Relaxed structures from a DFT study of Pb on Ga's site in GaSb (F-43m)

They can include metastable forms and reference structures, such as a clean host or a free molecule. Learned potentials proposed many of the starting structures, and made any amorphous part.

A periodic cell (Ga63PbSb64, atomic moments summing to 0.5 μB), relaxed in r2SCAN+rVV10:
128
Lattice="-12.2093 0 12.2093 0 12.2093 12.2093 -12.2093 12.2093 0" pbc="T T T"
Ga -3.104 3.1 0.009
Ga -6.115 6.112 0.002
Ga -9.132 9.13 0.002
Ga -3.094 0.001 3.091
Ga -6.107 3.052 3.052
Ga -0.017 3.113 3.113
Ga -9.158 6.104 3.051
Ga -3.054 6.105 3.053
Ga -12.207 9.13 3.077
Ga -6.105 9.155 3.052
Ga -9.111 12.188 3.098
Sb -4.58 4.58 4.579
Sb -7.631 7.632 4.578
Sb -10.688 10.684 4.582
Sb -13.736 13.733 4.581
Ga -6.104 0.002 6.105
Ga -9.157 3.052 6.102
Ga -3.054 3.052 6.106
Ga -12.207 6.112 6.094
Ga -6.105 6.105 6.104
Ga -15.262 9.158 6.102
Ga -9.156 9.155 6.104
Ga -3.054 9.154 6.102
Ga -12.211 12.208 6.111
Ga -6.101 12.206 6.108
Ga -9.16 15.261 6.105
Ga -12.212 18.326 6.123
Sb -7.63 4.58 7.63
Sb -10.681 7.632 7.628
Sb -4.578 7.633 7.631
Sb -13.737 10.683 7.633
Sb -7.629 10.684 7.629
Sb -16.788 13.741 7.631
Sb -10.684 13.736 7.633
Sb -13.738 16.79 7.632
Ga -12.201 3.098 9.107
Ga -0.008 9.13 9.13
Ga -3.089 12.189 9.12
Ga -6.104 3.052 9.156
Ga -15.264 6.109 9.154
Ga -9.156 6.105 9.156
Ga -3.053 6.103 9.156
Ga -18.317 9.158 9.157
Ga -12.207 9.155 9.155
Ga -6.107 9.154 9.156
Ga -15.262 12.212 9.156
Ga -9.157 12.207 9.156
Ga -12.211 15.262 9.157
Ga -6.107 15.261 9.158
Ga -9.161 18.316 9.159
Sb -10.686 4.585 10.684
Sb -13.737 7.636 10.681
Sb -7.629 7.631 10.682
Sb -16.785 10.684 10.681
Sb -10.684 10.684 10.682
Sb -4.583 10.684 10.686
Sb -19.838 13.733 10.682
Sb -13.735 13.738 10.683
Sb -7.633 13.736 10.683
Sb -16.787 16.79 10.681
Sb -10.685 16.788 10.684
Sb -13.735 19.84 10.684
Pb -12.179 0.09 12.238
Ga -9.095 3.115 12.192
Ga -12.21 6.112 12.209
Ga -3.078 9.131 12.202
Ga -15.264 9.155 12.211
Ga -9.156 9.155 12.205
Ga -18.308 12.208 12.208
Ga -12.21 12.209 12.209
Ga -6.11 12.209 12.21
Ga -15.262 15.262 12.207
Ga -9.158 15.262 12.21
Ga -18.295 18.326 12.207
Ga -12.21 18.312 12.209
Sb -13.735 4.585 13.732
Sb -16.79 7.632 13.738
Sb -10.683 7.636 13.736
Sb -19.838 10.684 13.73
Sb -13.737 10.684 13.735
Sb -7.634 10.684 13.735
Sb -16.786 13.736 13.734
Sb -10.684 13.739 13.735
Sb -4.582 13.735 13.735
Sb -19.807 16.827 13.736
Sb -13.735 16.788 13.734
Sb -7.632 16.791 13.737
Sb -16.793 19.838 13.734
Sb -10.685 19.842 13.733
Sb -22.694 13.952 13.932
Sb -13.864 22.785 13.857
Ga -9.157 6.108 15.261
Ga -12.214 9.155 15.262
Ga -6.105 9.157 15.259
Ga -15.263 12.207 15.261
Ga -9.157 12.212 15.261
Ga -18.313 15.261 15.259
Ga -12.209 15.263 15.261
Ga -15.259 18.316 15.258
Sb -13.737 7.63 16.79
Sb -16.79 10.684 16.789
Sb -10.683 10.684 16.784
Sb -19.817 13.739 16.811
Sb -13.736 13.737 16.785
Sb -7.631 13.741 16.787
Sb -22.892 16.826 16.82
Sb -16.785 16.79 16.785
Sb -10.682 16.791 16.786
Sb -19.84 19.845 16.788
Sb -13.734 19.834 16.797
Sb -16.808 22.894 16.805
Ga -9.16 9.157 18.314
Ga -12.209 12.208 18.308
Ga -15.261 15.261 18.312
Ga -18.315 18.312 18.313
Sb -13.733 10.684 19.835
Sb -16.802 13.74 19.825
Sb -10.684 13.734 19.836
Sb -19.843 16.79 19.842
Sb -13.738 16.817 19.815
Sb -22.894 19.838 19.835
Sb -16.79 19.846 19.838
Sb -19.822 22.894 19.819
Ga -9.118 12.21 21.323
Sb -13.898 13.905 22.732
Sb -22.77 22.784 22.762
Sb -16.813 16.818 22.888
Sb -19.832 19.834 22.893

A periodic cell (Ga26PbSb27, charge +1), relaxed in HSE06 with forces of up to 0.11 eV/Å left:
54
Lattice="9.157 0 -9.157 0 9.157 -9.157 9.157 9.157 0" pbc="T T T"
Sb 13.759 13.767 -16.774
Sb 16.723 16.713 -16.714
Sb 10.849 10.818 -16.62
Sb 10.685 7.62 -13.713
Sb 7.636 10.674 -13.729
Sb 13.744 10.707 -13.726
Sb 10.693 13.765 -13.713
Sb 16.778 13.757 -13.749
Sb 13.735 16.793 -13.738
Ga 6.103 6.114 -12.21
Ga 9.158 9.151 -12.198
Ga 6.101 12.192 -12.21
Ga 12.199 12.209 -12.198
Sb 16.642 10.798 -10.832
Sb 10.752 16.711 -10.757
Sb 10.673 4.571 -10.675
Sb 7.628 7.63 -10.683
Sb 13.714 7.62 -10.683
Sb 4.579 10.674 -10.676
Sb 10.679 10.683 -10.681
Sb 7.626 13.719 -10.684
Sb 13.72 13.756 -10.693
Ga 9.153 6.107 -9.158
Ga 6.111 9.151 -9.155
Ga 12.198 9.152 -9.16
Ga 9.156 12.203 -9.156
Pb 9.17 0.102 -9.146
Ga 3.063 6.085 -9.127
Ga 15.215 12.242 -9.145
Sb 7.636 4.57 -7.641
Sb 4.596 7.619 -7.63
Sb 10.677 7.63 -7.635
Sb 7.629 10.683 -7.635
Sb 13.731 10.671 -7.64
Sb 10.686 13.72 -7.629
Ga 6.088 0.012 -6.085
Ga 0.035 6.085 -6.09
Ga 6.101 6.069 -6.104
Ga 12.206 6.118 -6.106
Ga 9.151 9.151 -6.117
Ga 6.116 12.209 -6.113
Ga 12.21 12.187 -6.106
Ga 9.14 3.095 -6.05
Ga 3.106 9.096 -6.05
Sb 4.574 4.554 -4.58
Sb 7.626 7.619 -4.603
Sb 10.674 10.671 -4.587
Ga 3.071 0.012 -3.074
Ga 0.015 3.085 -3.099
Ga 3.055 6.071 -3.051
Ga 9.116 6.091 -3.059
Ga 6.065 9.092 -3.091
Ga 3.107 3.099 -0.013
Ga 6.1 6.094 -0.032

A periodic cell (Ga26PbSb27, net moment 1 μB), relaxed in HSE06:
54
Lattice="9.157 0 -9.157 0 9.157 -9.157 9.157 9.157 0" pbc="T T T"
Pb 9.414 9.407 -18.066
Sb 13.77 13.761 -16.799
Sb 16.737 16.761 -16.735
Sb 11.112 11.125 -16.358
Sb 16.775 13.721 -13.752
Sb 13.717 16.757 -13.757
Sb 10.655 7.605 -13.738
Sb 7.59 10.657 -13.741
Sb 13.766 10.655 -13.705
Sb 10.668 13.751 -13.71
Ga 9.137 9.145 -12.219
Ga 12.195 12.181 -12.224
Ga 15.246 15.237 -12.225
Sb 10.658 4.578 -10.708
Sb 7.609 7.615 -10.703
Sb 13.729 7.614 -10.686
Sb 4.566 10.657 -10.72
Sb 10.663 10.669 -10.695
Sb 16.735 10.732 -10.733
Sb 7.616 13.733 -10.697
Sb 13.717 13.718 -10.7
Sb 10.737 16.746 -10.748
Ga 9.14 6.099 -9.171
Ga 6.092 9.146 -9.175
Ga 12.195 9.141 -9.171
Ga 9.14 12.2 -9.171
Ga 15.227 12.203 -9.175
Ga 12.202 15.232 -9.184
Ga 6.125 15.271 -9.166
Sb 7.601 4.578 -7.657
Sb 4.571 7.605 -7.66
Sb 10.668 7.619 -7.644
Sb 7.616 10.669 -7.647
Sb 13.716 10.67 -7.645
Sb 10.664 13.732 -7.649
Ga 6.087 6.09 -6.116
Ga 12.187 6.076 -6.126
Ga 9.14 9.14 -6.118
Ga 15.215 9.129 -6.105
Ga 6.091 12.185 -6.115
Ga 12.187 12.196 -6.124
Ga 9.132 15.236 -6.11
Ga 9.073 3.113 -6.038
Ga 3.107 9.075 -6.048
Sb 4.559 4.565 -4.595
Sb 7.622 7.612 -4.588
Sb 10.666 10.669 -4.596
Ga 6.086 3.039 -3.065
Ga 3.043 6.092 -3.063
Ga 12.209 9.127 -3.102
Ga 9.139 12.204 -3.082
Ga 9.142 6.103 -3.044
Ga 6.117 9.118 -3.041
Ga 3.126 3.124 -0.074

A periodic cell (Ga26PbSb27, charge -1), relaxed in HSE06:
54
Lattice="9.157 0 -9.157 0 9.157 -9.157 9.157 9.157 0" pbc="T T T"
Pb 9.631 9.532 -17.842
Sb 13.776 13.75 -16.845
Sb 16.766 16.813 -16.794
Sb 11.414 11.465 -16.061
Ga 12.174 15.175 -15.293
Ga 18.235 15.241 -15.288
Sb 10.632 7.608 -13.776
Sb 7.546 10.646 -13.762
Sb 16.766 13.689 -13.756
Sb 13.691 16.725 -13.776
Sb 13.789 10.595 -13.682
Sb 10.619 13.744 -13.698
Ga 12.194 12.164 -12.256
Ga 12.183 6.119 -12.24
Ga 9.115 9.143 -12.242
Ga 18.269 12.174 -12.212
Ga 15.235 15.216 -12.235
Ga 9.15 15.275 -12.175
Sb 4.557 10.647 -10.766
Sb 10.665 4.575 -10.73
Sb 7.604 7.599 -10.711
Sb 13.734 7.611 -10.69
Sb 10.654 10.661 -10.709
Sb 7.605 13.737 -10.704
Sb 13.712 13.687 -10.709
Sb 10.678 16.804 -10.706
Sb 16.833 10.645 -10.633
Ga 9.137 6.077 -9.176
Ga 6.076 9.143 -9.197
Ga 12.187 9.132 -9.178
Ga 9.13 12.195 -9.182
Ga 15.253 12.174 -9.201
Ga 12.184 15.238 -9.234
Ga 6.14 15.282 -9.16
Sb 7.58 4.575 -7.651
Sb 4.542 7.604 -7.681
Sb 7.605 10.661 -7.656
Sb 13.711 10.669 -7.654
Sb 10.647 13.749 -7.665
Sb 10.667 7.601 -7.644
Ga 9.055 3.06 -6.074
Ga 6.074 6.116 -6.128
Ga 3.06 9.103 -6.101
Ga 9.135 9.131 -6.122
Ga 15.197 9.088 -6.128
Ga 6.06 12.166 -6.115
Ga 12.167 12.199 -6.143
Sb 4.539 4.581 -4.616
Sb 7.623 7.609 -4.578
Sb 10.658 10.668 -4.596
Ga 6.071 3.053 -3.088
Ga 12.185 9.088 -3.11
Ga 6.162 9.13 -2.995
Ga 3.092 3.067 -0.101

A periodic cell (Ga26PbSb27, charge +1), relaxed in DD-RSH-CAM with forces of up to 0.12 eV/Å left:
54
Lattice="9.157 0 -9.157 0 9.157 -9.157 9.157 9.157 0" pbc="T T T"
Sb 13.76 13.768 -16.773
Sb 16.728 16.715 -16.719
Sb 10.855 10.82 -16.614
Sb 16.778 13.758 -13.751
Sb 10.684 7.619 -13.71
Sb 7.636 10.673 -13.729
Sb 13.744 10.708 -13.726
Sb 10.693 13.766 -13.712
Sb 13.735 16.794 -13.738
Ga 6.102 6.114 -12.211
Ga 9.158 9.152 -12.197
Ga 6.1 12.19 -12.21
Ga 12.198 12.209 -12.198
Sb 16.638 10.797 -10.836
Sb 10.747 16.713 -10.753
Sb 10.671 4.571 -10.674
Sb 7.628 7.63 -10.684
Sb 13.712 7.619 -10.682
Sb 4.579 10.673 -10.676
Sb 10.679 10.684 -10.681
Sb 7.625 13.717 -10.685
Sb 13.719 13.757 -10.694
Ga 9.153 6.108 -9.159
Ga 6.111 9.152 -9.156
Ga 12.197 9.152 -9.159
Ga 9.156 12.202 -9.156
Pb 9.172 0.111 -9.145
Ga 3.062 6.086 -9.125
Ga 15.214 12.242 -9.145
Sb 7.638 4.569 -7.643
Sb 4.598 7.618 -7.631
Sb 10.678 7.63 -7.635
Sb 7.629 10.683 -7.635
Sb 13.732 10.67 -7.64
Sb 10.686 13.717 -7.629
Ga 6.09 0.012 -6.087
Ga 0.038 6.085 -6.091
Ga 6.102 6.066 -6.105
Ga 12.206 6.119 -6.106
Ga 9.152 9.152 -6.118
Ga 6.116 12.209 -6.113
Ga 12.211 12.185 -6.106
Ga 9.138 3.095 -6.049
Ga 3.108 9.091 -6.048
Sb 4.574 4.553 -4.58
Sb 7.627 7.618 -4.606
Sb 10.674 10.67 -4.587
Ga 3.069 0.012 -3.073
Ga 0.016 3.085 -3.1
Ga 9.114 6.092 -3.058
Ga 6.064 9.087 -3.093
Ga 3.054 6.069 -3.05
Ga 3.108 3.1 -0.014
Ga 6.101 6.095 -0.034

A periodic cell (Ga26PbSb27, net moment 1 μB), relaxed in DD-RSH-CAM:
54
Lattice="9.157 0 -9.157 0 9.157 -9.157 9.157 9.157 0" pbc="T T T"
Pb 9.429 9.424 -18.053
Sb 13.772 13.762 -16.803
Sb 16.746 16.771 -16.743
Sb 11.124 11.137 -16.346
Sb 16.774 13.719 -13.753
Sb 13.715 16.754 -13.758
Sb 10.652 7.603 -13.737
Sb 7.587 10.653 -13.742
Sb 13.767 10.651 -13.704
Sb 10.664 13.75 -13.709
Ga 9.137 9.146 -12.218
Ga 12.195 12.18 -12.227
Ga 15.246 15.236 -12.225
Sb 10.655 4.578 -10.709
Sb 7.609 7.615 -10.703
Sb 13.726 7.613 -10.685
Sb 4.565 10.653 -10.722
Sb 10.664 10.67 -10.695
Sb 16.742 10.724 -10.726
Sb 7.615 13.731 -10.697
Sb 13.715 13.716 -10.701
Sb 10.728 16.756 -10.74
Ga 9.141 6.101 -9.171
Ga 6.092 9.146 -9.175
Ga 12.194 9.142 -9.171
Ga 9.14 12.2 -9.171
Ga 15.228 12.201 -9.176
Ga 12.2 15.233 -9.186
Sb 7.599 4.578 -7.66
Sb 4.571 7.603 -7.663
Sb 10.67 7.62 -7.643
Sb 7.616 10.67 -7.647
Sb 13.716 10.67 -7.645
Sb 10.664 13.733 -7.649
Ga 6.086 6.089 -6.117
Ga 12.186 6.072 -6.128
Ga 9.141 9.141 -6.119
Ga 15.214 9.128 -6.107
Ga 6.088 12.183 -6.115
Ga 12.186 12.196 -6.124
Ga 9.131 15.237 -6.113
Ga 9.067 3.112 -6.038
Ga 3.106 9.07 -6.048
Sb 4.559 4.564 -4.595
Sb 7.623 7.611 -4.591
Sb 10.666 10.669 -4.596
Ga 6.086 3.038 -3.065
Ga 3.042 6.091 -3.063
Ga 12.207 9.126 -3.103
Ga 9.138 12.201 -3.081
Ga 9.14 6.106 -3.041
Ga 6.12 9.113 -3.038
Ga 3.126 3.123 -0.079
Ga 6.13 6.118 -0.011

A periodic cell (Ga26PbSb27, charge -1), relaxed in DD-RSH-CAM with forces of up to 0.12 eV/Å left:
54
Lattice="9.157 0 -9.157 0 9.157 -9.157 9.157 9.157 0" pbc="T T T"
Pb 9.66 9.555 -17.813
Sb 13.778 13.75 -16.853
Sb 16.781 16.832 -16.811
Sb 11.429 11.481 -16.047
Ga 12.172 15.165 -15.295
Ga 18.229 15.245 -15.294
Sb 10.627 7.607 -13.779
Sb 7.541 10.64 -13.763
Sb 16.765 13.686 -13.758
Sb 13.688 16.719 -13.779
Sb 13.79 10.585 -13.68
Sb 10.61 13.743 -13.696
Ga 12.194 12.162 -12.264
Ga 12.182 6.121 -12.241
Ga 9.115 9.145 -12.241
Ga 18.264 12.168 -12.207
Ga 15.235 15.215 -12.236
Ga 9.149 15.281 -12.168
Sb 4.556 10.642 -10.771
Sb 10.663 4.575 -10.733
Sb 7.604 7.598 -10.711
Sb 13.732 7.611 -10.69
Sb 10.655 10.663 -10.71
Sb 7.605 13.735 -10.704
Sb 13.709 13.683 -10.71
Sb 10.661 16.821 -10.691
Sb 16.851 10.626 -10.615
Ga 9.138 6.078 -9.174
Ga 6.076 9.144 -9.197
Ga 12.187 9.132 -9.178
Ga 9.131 12.195 -9.181
Ga 15.257 12.168 -9.206
Ga 12.179 15.241 -9.24
Ga 6.147 15.288 -9.161
Sb 7.578 4.574 -7.653
Sb 4.54 7.603 -7.686
Sb 7.604 10.663 -7.654
Sb 13.712 10.67 -7.655
Sb 10.646 13.753 -7.666
Sb 10.67 7.601 -7.641
Ga 9.05 3.055 -6.077
Ga 6.073 6.117 -6.129
Ga 3.054 9.1 -6.107
Ga 9.136 9.132 -6.122
Ga 15.197 9.083 -6.134
Ga 6.052 12.164 -6.115
Ga 12.165 12.2 -6.144
Sb 4.538 4.582 -4.617
Sb 7.624 7.608 -4.579
Sb 10.658 10.669 -4.595
Ga 6.071 3.054 -3.089
Ga 12.179 9.083 -3.111
Ga 6.17 9.127 -2.987
Ga 3.09 3.062 -0.106

A periodic cell (Ga26PbSb27, charge +1), relaxed in DD-RSH-CAM with forces of up to 0.16 eV/Å left:
54
Lattice="9.157 0 -9.157 0 9.157 -9.157 9.157 9.157 0" pbc="T T T"
Sb 13.758 13.758 -16.767
Sb 16.721 16.696 -16.712
Sb 10.847 10.838 -16.614
Sb 13.755 16.787 -13.751
Sb 10.674 7.637 -13.718
Sb 7.621 10.686 -13.716
Sb 13.753 10.704 -13.719
Sb 10.701 13.743 -13.728
Sb 16.784 13.741 -13.736
Ga 6.111 6.107 -12.209
Ga 9.151 9.16 -12.197
Ga 12.206 12.202 -12.197
Sb 16.672 10.784 -10.804
Sb 10.78 16.663 -10.792
Sb 10.673 4.587 -10.673
Sb 7.627 7.632 -10.683
Sb 13.714 7.624 -10.684
Sb 4.564 10.67 -10.673
Sb 10.681 10.682 -10.681
Sb 7.619 13.714 -10.69
Sb 13.749 13.727 -10.692
Ga 9.153 6.114 -9.153
Ga 6.11 9.155 -9.161
Ga 12.201 9.154 -9.156
Ga 9.152 12.197 -9.162
Ga 6.081 3.067 -9.122
Ga 3.088 6.058 -9.132
Pb 0.08 9.214 -9.139
Sb 7.624 4.597 -7.631
Sb 4.577 7.639 -7.644
Sb 10.682 7.631 -7.632
Sb 7.629 10.68 -7.636
Sb 13.716 10.682 -7.629
Sb 10.675 13.724 -7.641
Ga 6.094 0.028 -6.095
Ga 9.111 3.096 -6.056
Ga 0.033 6.077 -6.079
Ga 6.074 6.096 -6.109
Ga 12.209 6.116 -6.106
Ga 9.153 9.15 -6.117
Ga 6.12 12.204 -6.108
Ga 12.194 12.207 -6.103
Ga 3.102 9.118 -6.047
Sb 4.56 4.574 -4.58
Sb 7.622 7.622 -4.606
Sb 10.675 10.671 -4.589
Ga 0.027 3.077 -3.083
Ga 3.04 6.093 -3.055
Ga 9.105 6.066 -3.087
Ga 6.079 9.104 -3.078
Ga 12.241 9.165 -3.095
Ga 6.072 3.044 -3.05
Ga 3.099 3.107 -0.016
Ga 6.091 6.086 -0.036

A periodic cell (Ga26PbSb27, charge +1), relaxed in r2SCAN+rVV10:
54
Lattice="9.157 0 -9.157 0 9.157 -9.157 9.157 9.157 0" pbc="T T T"
Sb 13.754 13.754 -16.771
Sb 16.717 16.689 -16.707
Sb 10.846 10.837 -16.614
Sb 10.683 7.631 -13.718
Sb 7.626 10.676 -13.726
Sb 13.743 10.704 -13.728
Sb 16.786 13.748 -13.744
Sb 10.698 13.757 -13.718
Sb 13.743 16.785 -13.739
Ga 6.112 6.108 -12.207
Ga 9.155 9.157 -12.2
Ga 12.202 12.204 -12.196
Sb 16.64 10.802 -10.832
Sb 10.775 16.679 -10.785
Sb 10.673 4.582 -10.674
Sb 7.629 7.636 -10.683
Sb 13.719 7.623 -10.679
Sb 4.575 10.675 -10.678
Sb 10.679 10.682 -10.68
Sb 7.617 13.714 -10.688
Sb 13.727 13.748 -10.691
Pb 9.191 0.086 -9.15
Ga 9.154 6.114 -9.156
Ga 6.108 9.153 -9.156
Ga 12.202 9.154 -9.156
Ga 9.155 12.202 -9.159
Ga 6.067 3.08 -9.136
Ga 3.075 6.071 -9.125
Sb 7.635 4.579 -7.641
Sb 4.589 7.626 -7.63
Sb 10.68 7.635 -7.633
Sb 7.63 10.682 -7.636
Sb 13.732 10.674 -7.635
Sb 10.687 13.717 -7.63
Ga 6.089 0.009 -6.086
Ga 0.039 6.077 -6.084
Ga 6.096 6.08 -6.107
Ga 12.208 6.117 -6.108
Ga 3.098 9.112 -6.054
Ga 9.153 9.153 -6.115
Ga 6.12 12.204 -6.11
Ga 12.21 12.195 -6.101
Ga 9.125 3.102 -6.044
Sb 4.57 4.57 -4.58
Sb 7.626 7.621 -4.603
Sb 10.677 10.673 -4.586
Ga 3.084 0.01 -3.089
Ga 6.086 3.038 -3.055
Ga 0.022 3.08 -3.087
Ga 3.05 6.086 -3.05
Ga 9.109 6.073 -3.074
Ga 6.069 9.098 -3.089
Ga 3.1 3.1 -0.016
Ga 6.092 6.082 -0.029
